Task: estimate the HSE06 result for selenium-site phosphorus in a sheet of PtTa2S4Se2 (1 out of 10).
Answer: DOS within ~0.4 eV of E_F 0.097 states/eV per atom

Q: What does HSE03 give for a neutral Al vacancy (site 2 of 4) in Ti2TaRuAl4 (space group Pmm2) (32-atom cell)?
A: The DOS within ~0.4 eV of E_F is 0.608 states/eV per atom.

Task: estimate the MACE-MPA-0 (machine-learned potential) result for a neutral Zr vacancy (13-fold site) in Hf3ZrO (space group P1) (30-atom cell, from the pure elements).
Answer: formation energy E_f 2.54 eV

Task: estimate the HSE06 result for the (100) surface of AgSn5Sb4 (space group I4/mmm) (12.0 Å film) (remark: doubtful).
Answer: E_vac − E_F 4.55 eV

Q: What does HSE06 give for Bi substituting for Zn in ZnInGeAs3 (space group Cm) (1 in 6)?
A: The DOS within ~0.4 eV of E_F is 0.093 states/eV per atom.

Task: estimate the GAM result for a thin film exposing the (110) face of Co2AlSi (film thickness ~8 Å, plane indexed on the ordered lattice, Ga replacing the outermost Al atoms).
Answer: DOS within ~0.2 eV of E_F 0.633 states/eV per atom, electron spin polarization in an energy window around E_F -39.68 % and largest single-site spin moment (m_max) 0.752 μB

Task: estimate the PBEsol result for the (110) facet of Rh2Pt3 (space group I4/mmm) (7.7 Å thick layer).
Answer: E_vac − E_F 5.55 eV

Task: estimate the PBEsol result for BaSr3Cd4Sb4Br4 (space group Pm).
Answer: mean bond length at the Sr site for 6-fold coordination 3.201 Å and mean bond length at the Ba site for 6-fold coordination 3.328 Å

Task: estimate the PBEsol result for a neutral magnesium vacancy defect (next to 6 Mg and 8 Rh) in Mg2Rh3Si (space group Cmmm) (supercell size: 36 atoms).
Answer: DOS within ~0.4 eV of E_F 0.321 states/eV per atom

Task: estimate the PBEsol result for Sc4O (space group Cmce).
Answer: lowest zone-center optical phonon frequency (negative if imaginary) 110.3 cm⁻¹

Task: estimate the PBEsol+DMFT result for LiNi2IO6 (space group R3).
Answer: maximum long-time d-shell magnetic moment in the paramagnetic phase 1.882 μB and largest instantaneous d-shell moment m_inst 1.918 μB

Experimentally, CdI2 (P-3m1) has a band gap of 3.48 eV (an indirect gap, at 77 K, by optical absorption, on a single crystal).
Task: estimate the HSE12s result for a freestanding sheet of 16H polytype of cadmium iodide (space group P6_3mc) (2 ML).
Answer: calculated bandgap 3.44 eV

Q: What does HSE06 give for Pb2Cl5F (space group I4mm)?
A: The average volume per atom is 35.2 Å^3/atom.

Q: What does r²SCAN give for the (010) surface of CaAl2O4 (space group P21/m) (7.5 Å film)?
A: The conduction band minimum below the vacuum level is 1.02 eV.

Task: estimate the PBEsol result for Au3TaSe2S2 (space group Cmm2).
Answer: average volume per atom 26.1 Å^3/atom

Q: What does LDA give for a freestanding sheet of Ge2O3 (space group R-3) (2 ML)?
A: The conduction band minimum below the vacuum level is 2.73 eV.